DFT results

Calculations on epsilon-Fe2N-type tungsten hemicarbide (+2.4% biaxial strain parallel to (10-10)) with PBEsol yield a mean atomic volume of 12.7 Å³/atom.

Calculations on monoclinic PdPt3GeSi3 in Pm, monoclinic with r2SCAN yield a mean atomic volume of 15.4 Å³/atom.

With PBE, we obtain for tetragonal Be2CaGe2 in P4/nmm, tetragonal a mean atomic volume of 16.0 Å³/atom. In experiments on it, the volume is 16.03 Å³/atom (diffraction).

With MACE-MPA-0 (machine-learned potential), we obtain for tetragonal Ni5CoFe6 in P4/mmm, tetragonal (+2% biaxial strain parallel to (001)) a mean atomic volume of 11.6 Å³/atom.

Calculations on tetragonal Ni2PrSb2 in I4/mmm, tetragonal (at a pressure of 1.5 GPa) with r2SCAN (remark: not the ground state) yield a mean atomic volume of 20.1 Å³/atom.

With CHGNet 0.3.0 (machine-learned potential), we obtain for rhombohedral BiTi2LaO6 in R32, rhombohedral a mean atomic volume of 12.5 Å³/atom.

With LDA, we obtain for Ge4SSeTe2 in P1 a mean atomic volume of 22.8 Å³/atom.

With PBE+D3(BJ), we obtain for monoclinic MoWSSe3 in Cm, monoclinic (-0.8% biaxial strain parallel to (100)) a mean atomic volume of 19.0 Å³/atom.

With MACE-MPA-0 (machine-learned potential), we obtain for rhombohedral Na3H6PO7 in R3, rhombohedral a mean atomic volume of 9.6 Å³/atom.

Calculations on rhombohedral GaSb (gallium(III) antimonide) in R-3m, rhombohedral (at a pressure of 2 GPa) with PET-MAD-S 1.6 (machine-learned potential) yield a mean atomic volume of 28.0 Å³/atom.

Calculations on cubic NaAsF6 (sodium hexafluoroarsenate(V)) in Fm-3m, cubic with MACE-MPA-0 (machine-learned potential) yield a mean atomic volume of 17.4 Å³/atom.

With PBE, we obtain for rock-salt thallium monochloride in Fm-3m, cubic a mean atomic volume of 35.2 Å³/atom. Experiment gives TlCl (Pm-3m) a volume of 29.68 Å³/atom (diffraction).